r2SCAN+rVV10 run on P63/mmc Ti3Al(0001) on P-3m1 MgBr2(0001) (remark: this method failed a lab check: work of separation) finished: work of separation per unit area = 0.240 J/m^2
r2SCAN+rVV10 run on defect chalcopyrite ZnIn2Te4(100) with a cuprite Cu2O(110) overlayer finished: work of separation per unit area = 0.827 J/m^2, closest atomic contact across the interface = 2.44 angstrom, dipole potential step across the interface = -0.953 eV
r2SCAN run on wurtzite ZnS in P63mc finished: volume per atom = 19.6 Å3/atom; vs expt.: volume = 19.81 Å³/atom (diffraction)
r2SCAN+rVV10 run on cubic C(110) with an orthorhombic YAlO3(100) overlayer, lattice match 2 finished: closest atomic contact across the interface = 1.41 angstrom